crystal & space group & system & method & remark & result & experimental value \\
\hline
TlK & P6$_{3}$/mmc & Pb dopant on a Tl site (site 1 of 2), substitution level 1/16 & r²SCAN & - & lattice constant a 5.402 Å; average distance from the dopant site to its 3 nearest neighbors 3.181 Å & - \\
ilmenite-type ZnGeO3 & R-3 & Se substituting for Ge, 1 in 8 & r²SCAN & - & lattice constant a 5.010 Å; c-axis length 13.88 Å; average distance from the dopant site to its 6 nearest neighbors 2.034 Å; change in average atomic volume 1.958 % & - \\
Si$_{2}$GeSn & Pmm2 & B dopant on a Si site (next to 2 Ge and 2 Si), 12.5% B doping, +1.5% biaxial strain in the (001) plane ({001} in the parent tetragonal cell) & PBEsol & - & lattice constant a 4.117 Å; lattice constant b 4.142 Å; c-axis length 5.553 Å; average distance from the dopant site to its 4 nearest neighbors 2.190 Å; change in average atomic volume -2.731 % & - \\
InAl4As4Sb & R3m & - & r²SCAN & - & lattice constant a 4.144 Å; c-axis length 50.86 Å & - \\
Zr3Ti2NbN6 & P3m1 & V substituting for Nb, 1 in 4 & r²SCAN & - & lattice constant a 3.139 Å; c-axis length 15.37 Å; change in average atomic volume -0.437 % & - \\
Al$_{4}$MgLi$_{3}$ & P-4m2 & Cd dopant on a Li site (14-fold site), substitution level 1/12 & PBEsol & - & lattice constant a 4.233 Å; c-axis length 7.591 Å; change in average atomic volume 1.980 % & - \\
GaCaLiN$_{2}$ & P2$_{1}$/c & - & HSE06 & - & lattice constant a 5.767 Å; lattice constant b 6.909 Å; c-axis length 5.871 Å; volumetric mass density 4.110 g/cc; mean nearest-neighbor separation 2.081 Å; ∠(a, c) of the conventional cell 90.05 degrees & a = 5.79, b = 6.969, c = 5.895 Å (on the paper's own axes); GaCaLiN2 (monoclinic): density 4.042 g/cm³ (173 K, calculated from X-ray cell) \\
NiFe$_{3}$Mn$_{3}$ & R3m & Ru dopant on a Fe site (next to 6 Fe, 5 Mn and 3 Ni), substitution level 1/12 & PBEsol & doubtful & lattice constant a 3.972 Å; c-axis length 16.99 Å; average distance from the dopant site to its 14 nearest neighbors 2.615 Å; change in average atomic volume 1.356 % & - \\
Ag$_{3}$K$_{3}$As$_{2}$ & R-3m & Ge dopant on an As site, substitution level 1/8 & r²SCAN & - & lattice constant a 5.979 Å; c-axis length 21.52 Å; average distance from the dopant site to its 3 nearest neighbors 2.580 Å; change in average atomic volume 0.203 % & - \\
Sn$_{2}$Co$_{3}$Ti$_{2}$ & R3m & - & PBEsol & - & lattice constant a 4.194 Å; c-axis length 20.35 Å & - \\
Ta$_{3}$TiO$_{6}$ & R-3 & - & r²SCAN & - & lattice constant a 7.904 Å; c-axis length 14.42 Å & - \\
Mn3N2 & I4/mmm & F substituting for N, 1 in 16 & PBEsol & - & lattice constant a 2.831 Å; c-axis length 11.60 Å; average distance from the dopant site to its 6 nearest neighbors 2.151 Å; change in average atomic volume 1.353 % & - \\
Cu$_{2}$MgSiS$_{2}$Se$_{2}$ & Fmm2 & - & HSE06 & - & lattice constant a 7.803 Å; lattice constant b 7.865 Å; c-axis length 10.64 Å; volumetric mass density 4.083 g/cc; mean nearest-neighbor separation 2.264 Å; mean nearest-neighbour (NN) distance of selenium for a coordination number of 4 2.433 Å & - \\
silver indium selenide & - & (11-20) thin film, thickness: approx. 9 Å, indexing: ordered cell & PBEsol & - & lattice constant a 7.289 Å; lattice constant b 7.450 Å; mean nearest-neighbor separation 2.547 Å; z$_{max}$ − z$_{min}$ of the atomic positions 7.563 Å & - \\
rock-salt rubidium bromide & Fm-3m & - & r²SCAN & - & lattice constant a 6.928 Å & a = 6.87 Å (NaCl structure) \\
PtCo$_{5}$MoTa & Amm2 & Zr dopant on a Ta site, Zr doping level: 25% & PBEsol & - & lattice constant a 4.150 Å; lattice constant b 5.265 Å; c-axis length 8.886 Å; average distance from the dopant site to its 12 nearest neighbors 2.631 Å; change in average atomic volume 0.744 % & - \\
silver aluminum selenide & P-4m2 & Ga dopant on an Al site, substitution level 1/8 & r²SCAN & - & lattice constant a 3.942 Å; c-axis length 6.341 Å; average distance from the dopant site to its 4 nearest neighbors 2.437 Å; change in average atomic volume 0.158 % & - \\
tungsten trioxide & P-42$_{1}$m & Sc dopant on a W site, substitution level 1/8 & r²SCAN & - & lattice constant a 7.775 Å; c-axis length 3.792 Å; average distance from the dopant site to its 6 nearest neighbors 2.042 Å; change in average atomic volume 2.741 % & - \\
Ga$_{4}$InAs$_{4}$Sb & Cm & - & HSE06 & - & lattice constant a 13.75 Å; lattice constant b 4.141 Å; c-axis length 10.15 Å; volumetric mass density 5.385 g/cc; mean nearest-neighbor separation 2.493 Å; ∠(a, c) of the conventional cell 119.6 degrees & - \\
Cd$_{5}$STe$_{4}$ & Cm & - & r²SCAN & - & lattice constant a 15.06 Å; lattice constant b 4.547 Å; c-axis length 11.12 Å & - \\
Ir$_{6}$TaZr & P4/mmm & - & r²SCAN & - & lattice constant a 5.557 Å; c-axis length 3.920 Å & - \\
Hf$_{5}$Ge$_{3}$ & P6$_{3}$/mcm & Nb dopant on a Hf site (8-fold site), substitution level 1/20 & r²SCAN & - & lattice constant a 7.946 Å; c-axis length 5.518 Å; average distance from the dopant site to its 8 nearest neighbors 2.781 Å; change in average atomic volume -0.560 % & - \\
Ba2TeS4 & P21/m & Cl substituting for S (site 1 of 3), 1 in 16 & r²SCAN & - & lattice constant a 7.309 Å; lattice constant b 6.687 Å; c-axis length 8.965 Å; mean separation between the doped site and its nearest neighbour (NN) 3.102 Å; change in average atomic volume 0.142 % & - \\
V$_{2}$Hf$_{2}$C$_{3}$ & C2/m & Y dopant on a Hf site, substitution level 1/10 & r²SCAN & - & lattice constant a 10.78 Å; lattice constant b 3.166 Å; c-axis length 5.283 Å; average distance from the dopant site to its 5 nearest neighbors 2.401 Å; change in average atomic volume 1.470 % & - \\